{"formula": "gold lithium chloride AuLi5Cl6", "sg": "No. 146", "case": "+2.4% strain along the [0001] axis, no transverse cell relaxation", "xc": "PBE", "calculated band gap [eV]": 2.71}
{"formula": "PbGeSe3", "sg": "P3m1", "case": "+3% biaxial strain in the (0001) plane, other dimensions held", "xc": "rVV10", "calculated band gap [eV]": 0.00}
{"formula": "sodium beryllium antimonide NaBeSb", "sg": "No. 194", "case": "-1.6% (0001) biaxial strain", "xc": "HSE06@PBE", "calculated band gap [eV]": 1.36}
{"formula": "AlB3P4", "sg": "No. 38", "xc": "HSE06@PBE", "calculated band gap [eV]": 1.20}
{"formula": "potassium cadmium phosphide KCd4P3", "sg": "No. 166", "case": "+3% equibiaxial strain in (0001), other strain components zero", "xc": "LDA", "calculated band gap [eV]": 0.00}
{"formula": "thallium bismuth chloride TlBiCl4", "sg": "No. 65", "xc": "HSE06@PBE", "calculated band gap [eV]": 2.37}
{"formula": "hafnium zirconium selenide Hf4ZrSe10", "case": "2D slab", "xc": "r²SCAN", "calculated band gap [eV]": 0.96}
{"formula": "MgHgCl4", "sg": "P-4m2", "case": "at 2 GPa", "xc": "PBEsol+D3(BJ)", "calculated band gap [eV]": 1.97}
{"formula": "SnHfSiO6", "sg": "No. 3", "case": "+2% strain along the [010] axis, no transverse cell relaxation", "xc": "r²SCAN", "calculated band gap [eV]": 3.98}
{"formula": "InAlAsSb", "sg": "No. 25", "case": "at the lattice parameters of InGaAsSb", "xc": "AM05", "calculated band gap [eV]": 0.22}
{"formula": "Cs2Ba2Cl5Br", "sg": "No. 65", "xc": "r²SCAN", "calculated band gap [eV]": 5.18}
{"formula": "manganese molybdenum phosphide MnMo3P4", "sg": "No. 187", "case": "external pressure of 5 GPa", "xc": "revPBE", "calculated band gap [eV]": 0.00}
{"formula": "barium calcium titanium oxide BaCaTi2O6", "sg": "No. 44", "case": "+2% equibiaxial strain in (001), other strain components zero", "xc": "LDA", "calculated band gap [eV]": 2.25}
{"formula": "GaAlAsSb", "sg": "No. 160", "xc": "HSE06@PBE", "calculated band gap [eV]": 1.03}
{"formula": "magnesium tin oxide MgSnO2", "sg": "No. 187", "xc": "HSE06", "calculated band gap [eV]": 0.00}
{"formula": "TaNbSb2O10", "sg": "Pm", "xc": "HSEsol", "calculated band gap [eV]": 2.95}
{"formula": "silicon(IV) oxide", "sg": "No. 227", "case": "external pressure of 1.5 GPa", "lab value": "SiO2 (amorphous, fused silica) at ambient pressure: band gap 9.0 eV (298 K)", "xc": "HSE06@PBE", "calculated band gap [eV]": 7.17}
{"formula": "gallium aluminum nitride Ga3Al2N5", "sg": "No. 160", "case": "+0.75% (0001) biaxial strain", "lab value": "Al0.4Ga0.6N (alloy, wurtzite, P63mc): band gap 4.22 eV (film, 295 K, optical transmission)", "xc": "r²SCAN", "calculated band gap [eV]": 2.73}
{"formula": "Lu4Ag2LiCuS8", "sg": "No. 8", "case": "-2.25% equibiaxial strain in (001), other strain components zero", "xc": "PBEsol", "calculated band gap [eV]": 1.71}
{"formula": "WMo3S8", "sg": "Pmm2", "case": "+1.5% biaxial strain in the (010) plane, other dimensions held", "xc": "HSE06@PBE", "calculated band gap [eV]": 1.18}
{"formula": "cobalt nickel silicide Co3NiSi8", "sg": "No. 65", "case": "uniaxially strained by +2% along [010]", "xc": "PBEsol", "calculated band gap [eV]": 0.00}
{"formula": "tantalum vanadium tungsten nitride Ta3VW2N6", "sg": "No. 25", "xc": "LAK", "calculated band gap [eV]": 0.00}
{"formula": "SnGeSi4N8", "sg": "No. 6", "xc": "HSE06@PBE", "calculated band gap [eV]": 4.21}
{"formula": "Cu6GaBi", "sg": "Pmm2", "xc": "revTPSS", "calculated band gap [eV]": 0.00}
{"formula": "MgZnB4C4", "sg": "No. 10", "xc": "HSE06@PBE", "calculated band gap [eV]": 1.42}
{"formula": "β-YPS", "sg": "No. 12", "case": "uniaxially strained by -0.5% along [001]", "xc": "HSE06", "calculated band gap [eV]": 6.51}
{"formula": "rock-salt magnesium monosulfide", "sg": "No. 225", "xc": "PW91", "calculated band gap [eV]": 2.65}
{"formula": "Mg2SSe", "sg": "P3m1", "xc": "GW (G0W0 from PBE)", "calculated band gap [eV]": 4.33}
{"formula": "monoclinic tungstia", "sg": "No. 14", "case": "-1% (001) biaxial strain", "lab value": "unstrained WO3 (monoclinic, P21/c): band gap 2.8 eV", "xc": "HSE06@PBE", "calculated band gap [eV]": 3.01}
{"formula": "manganese vanadium oxide MnVO4", "sg": "No. 14", "case": "+2.4% (010) biaxial strain", "xc": "rSCAN", "calculated band gap [eV]": 0.00}
{"formula": "InGaPAs", "sg": "No. 6", "case": "-1.5% (100) biaxial strain", "xc": "HSE06@PBE", "calculated band gap [eV]": 1.09}
{"formula": "hafnium zirconium carbide HfZr3C4", "sg": "No. 12", "case": "+1.5% (010) biaxial strain", "xc": "SCAN", "calculated band gap [eV]": 0.00}